Simulation summary

With DFT (r2SCAN), we obtain for rhombohedral Ge1 Na5 O12 P3 (R32, no. 155) a mean atomic volume of 11.7 A^3/atom.
Calculations on Bi2MgI2 (R-3m) with r2SCAN+rVV10 yield a mean atomic volume of 37.0 A^3/atom.
Calculations on Ta4Ir5Sb5 (I-4) (no spin) with hybrid DFT (HSE06) yield a mean atomic volume of 20.8 A^3/atom.
With r2SCAN+rVV10, we obtain for Na3ReO2N2 (Fmm2) a mean atomic volume of 15.8 A^3/atom.
With r2SCAN+rVV10, we obtain for orthorhombic B2 Ir1 Mo2 (Immm, no. 71) a mean atomic volume of 11.2 A^3/atom. Experimentally, B2 Ir1 Mo2 (Pnnm) has a volume of 11.20 Å³/atom (diffraction).
Calculations on Ca6Y2NiPt (Amm2) with DFT (r2SCAN) yield a mean atomic volume of 34.1 A^3/atom.
With DFT (r2SCAN), we obtain for rhombohedral Li5 Na1 Sn4 (R3m, no. 160) a mean atomic volume of 22.3 A^3/atom. In the lab, it shows a volume of 20.31 Å³/atom (diffraction).
Calculations on RbTlZrCl6 (F-43m) with DFT (r2SCAN) yield a mean atomic volume of 28.9 A^3/atom.
Calculations on hexagonal S3 Ta1 Ti2 (P-6m2, no. 187) with DFT (r2SCAN) yield a mean atomic volume of 14.9 A^3/atom.
Calculations on orthorhombic BaBr2 (Pnma, no. 62) with DFT (r2SCAN) yield a mean atomic volume of 34.6 A^3/atom. Experimentally, BaBr2 (Pnma) has a volume of 33.90 Å³/atom (diffraction).
Calculations on rhombohedral Ba1 In1 P2 Zn1 (R-3m, no. 166) with DFT (r2SCAN) yield a mean atomic volume of 25.1 A^3/atom.
Calculations on monoclinic Ag3 Au1 S2 (C2/m, no. 12) with r2SCAN+rVV10 yield a mean atomic volume of 21.9 A^3/atom. Measurements on Ag3 Au1 S2 (P4132) find a volume of 19.13 Å³/atom (diffraction).
Calculations on KCo2O4H (P-3m1) with DFT (r2SCAN) yield a mean atomic volume of 9.2 A^3/atom.
Calculations on cubic O6 Sr1 Th1 (Pm-3, no. 200) with DFT (r2SCAN) yield a mean atomic volume of 12.8 A^3/atom.
Calculations on α-GeSe (Pnma, no. 62) with r2SCAN+rVV10 yield a mean atomic volume of 23.6 A^3/atom. When it is measured, the volume is 22.91 Å³/atom (diffraction).
With DFT (r2SCAN), we obtain for cubic Al2 Hf1 (Fd-3m, no. 227) a mean atomic volume of 17.1 A^3/atom.
With DFT (r2SCAN), we obtain for monoclinic B1 I1 O6 Sr2 (Pm, no. 6) a mean atomic volume of 14.8 A^3/atom.
Calculations on tetragonal Bi2 O1 Sr4 (I4mm, no. 107) with r2SCAN+rVV10 yield a mean atomic volume of 31.2 A^3/atom.
Calculations on CsCl-type CsBr (Pm-3m) with DFT (r2SCAN) yield a mean atomic volume of 40.4 A^3/atom.
Calculations on MgZn (Pm-3m) with DFT (r2SCAN) yield a mean atomic volume of 17.4 A^3/atom.
Calculations on cubic Ru1 S1 Se1 (P213, no. 198) with r2SCAN+rVV10 yield a mean atomic volume of 16.1 A^3/atom.
With DFT (r2SCAN), we obtain for orthorhombic Ba1 Sr2 (Immm, no. 71) a mean atomic volume of 60.0 A^3/atom.
Calculations on orthorhombic O5 U1 V1 (Pbcm, no. 57) with r2SCAN+rVV10 yield a mean atomic volume of 13.0 A^3/atom. In the lab, it shows a volume of 13.12 Å³/atom (diffraction).
Calculations on orthorhombic Ca2 In1 (Pnma, no. 62) with r2SCAN+rVV10 yield a mean atomic volume of 31.6 A^3/atom. Measurements on it find a volume of 32.53 Å³/atom (diffraction).
With r2SCAN+D4, we obtain for 1T-ZrTe2 a mean atomic volume of 31.5 A^3/atom.
With r2SCAN+rVV10, we obtain for monoclinic Mg1 P4 (P21/c, no. 14) a mean atomic volume of 19.5 A^3/atom. When it is measured, the volume is 19.46 Å³/atom (diffraction).
Calculations on hexagonal As1 Nb3 Te3 (P63/m, no. 176) with DFT (r2SCAN) yield a mean atomic volume of 24.4 A^3/atom.
With hybrid DFT (HSE06), we obtain for hexagonal Cu1 Sc1 Sn1 (P63mc, no. 186) a mean atomic volume of 19.2 A^3/atom.
With DFT (r2SCAN), we obtain for LaZn11 (I41/amd) a mean atomic volume of 15.7 A^3/atom.
With r2SCAN+rVV10, we obtain for tetragonal Br4 I2 Pd1 Rb2 (I4/mmm, no. 139) a mean atomic volume of 33.4 A^3/atom. Experiment gives it a volume of 35.45 Å³/atom (diffraction).
With r2SCAN+rVV10, we obtain for Cs3PSe4 (Pnma) a mean atomic volume of 36.6 A^3/atom.
Calculations on KNiGa8 (Fm-3m) with DFT (r2SCAN) yield a mean atomic volume of 20.2 A^3/atom.